{"compound": "PdAuNiSn2", "space_group": "P3m1", "system": "+1% biaxial strain in the (10-10) plane", "method": "LDA (VWN)", "computed E_gap [eV]": 0.0}
{"compound": "hexagonal Cr₂N", "method": "HSE", "lowest ω_opt(Γ) (< 0 if imaginary) [cm-1]": 168.2}
{"compound": "ZrGaSe", "space_group": "P4/nmm", "method": "SCAN+rVV10", "electronic density of states near the Fermi level (within about 0.2 eV) [states/eV per atom]": 0.483}
{"compound": "Ti2SiC", "space_group": "P4/mmm", "system": "+1% uniaxial strain along [100]", "method": "HSE", "electronic density of states near the Fermi level (within about 0.2 eV) [states/eV per atom]": 0.103, "total energy per atom referenced to zero strain [meV atom⁻¹]": 1.148, "uniaxial stress (tension positive) [GPa]": 2.788}
{"compound": "MgSc2Zr", "space_group": "P4/mmm", "method": "MACE-MPA-0 (machine-learned potential)", "GH [GPa]": 31.59, "E_Hill [GPa]": 78.60, "single-crystal elastic constant C11 [GPa]": 117.7, "single-crystal elastic constant C12 [GPa]": 3.61, "single-crystal elastic constant C13 [GPa]": 42.90, "single-crystal elastic constant C33 [GPa]": 55.25}
{"compound": "HfTi2AlB", "space_group": "P4/mmm", "system": "on the lattice of HfTi2InB", "method": "HSE", "computed E_gap [eV]": 0.0}
{"compound": "NiSn4", "space_group": "I4/mmm", "method": "SCAN", "computed E_gap [eV]": 0.0}
{"compound": "Sr₂MgBi₂", "space_group": "Cmc2₁", "method": "r2SCAN+SOC", "effective mass of electrons [mₑ]": 0.07}
{"compound": "wurtzite InN", "space_group": "P6₃mc", "system": "-0.8% axial strain in the [11-20] direction", "experiment": "unstrained InN (P63mc): volume 15.39 Å³/atom (diffraction)", "method": "PBE0", "mean atomic volume [Å3/atom]": 15}
{"compound": "RuPtGaAl", "space_group": "F-43m", "method": "HSE", "mean atomic volume [Å3/atom]": 14}
{"compound": "FrKF2", "space_group": "R-3m", "method": "r2SCAN+D3(BJ)", "effective mass of electrons [mₑ]": 0.39}
{"compound": "Ta7Mo", "space_group": "Cmmm", "system": "-1.6% biaxial strain in the (010) plane", "method": "r²SCAN", "electronic density of states near the Fermi level (within about 0.2 eV) [states/eV per atom]": 1.136, "total energy per atom referenced to zero strain [meV atom⁻¹]": 8.221, "mean biaxial stress (tension positive) [GPa]": -4.694}
{"compound": "Mg₂SnGeN₄", "space_group": "Pc", "method": "rev-vdW-DF2", "remark": "doubtful: it includes the strain energy of another functional's geometry", "ΔE_mix vs. Pna21 MgGeN₂ and Pna21 MgSnN₂ [meV atom⁻¹]": 4.685}
{"compound": "Cs₄Sn₃PbSb₄", "space_group": "P3m1", "method": "r²SCAN", "mean atomic volume [Å3/atom]": 42}
{"compound": "K₃NaAg₂Te₃", "space_group": "Amm2", "method": "r²SCAN", "effective mass of electrons [mₑ]": 0.12}
{"compound": "GaAl₂As₂Bi", "space_group": "Cm", "system": "with the lattice vectors of GaAl₂As₂Sb", "method": "ωB97X", "computed minimum direct band gap [eV]": 5.189}